Calculated properties

[PET-OMAD-S (machine-learned potential)] WTi in P4/nmm (remark: without LO-TO splitting): highest Γ-point phonon frequency = 267 1/cm
[PET-MAD-S 1.6+D3(BJ) (machine-learned potential)] NaYSeTe in R3m (remark: without LO-TO splitting): highest Γ-point phonon frequency = 210 1/cm
[r2SCAN] Cs4TlBr5 in I4, +1% biaxial strain in the (001) plane (remark: without LO-TO splitting): highest Γ-point phonon frequency = 83 1/cm
[PBEsol] TaCrSrBaO6 in F-43m, under 2 GPa (remark: not the ground state; without LO-TO splitting): highest Γ-point phonon frequency = 822 1/cm
[HSE06] Pd2NiTi in P4/mmm, under 9 GPa (remark: without LO-TO splitting): highest Γ-point phonon frequency = 254 1/cm
[r2SCAN] Ga2MgGeN4 in I-42m, -0.5% [001] uniaxial strain (remark: without LO-TO splitting): highest Γ-point phonon frequency = 729 1/cm
[PET-OMat-S (machine-learned potential)] Al4GdY in F-43m (remark: without LO-TO splitting): highest Γ-point phonon frequency = 380 1/cm
[PBEsol] Ca2SrF6 in P-31m (remark: without LO-TO splitting): highest Γ-point phonon frequency = 391 1/cm
[PBEsol] ZrPt2Cu in I4/mmm, on the lattice of TiPt2Cu (remark: without LO-TO splitting): highest Γ-point phonon frequency = 252 1/cm
[r2SCAN+rVV10] SnGe2Br6 in C2/m (remark: without LO-TO splitting): highest Γ-point phonon frequency = 183 1/cm
[PBEsol] SiO2 in C2 (remark: without LO-TO splitting): highest Γ-point phonon frequency = 1174 1/cm [experiment: SiO2 (P42/mnm): highest zone-centre phonon 966.2 cm⁻¹ (Raman)]
[PET-OMat-S (machine-learned potential)] β-WB in Cmcm, [010] axis strained by +2.4%, remaining dimensions unchanged (remark: without LO-TO splitting): highest Γ-point phonon frequency = 617 1/cm
[PBEsol] Nb4B2SnSb in P-6m2 (remark: without LO-TO splitting): highest Γ-point phonon frequency = 635 1/cm
[r2SCAN] HgCd2LaSi in I4mm (remark: without LO-TO splitting): highest Γ-point phonon frequency = 299 1/cm
[r2SCAN] Ga2BN2Sb in Cm (remark: without LO-TO splitting): highest Γ-point phonon frequency = 1394 1/cm
[PBEsol] ZrHf2GeO8 in I-42m (remark: without LO-TO splitting): highest Γ-point phonon frequency = 739 1/cm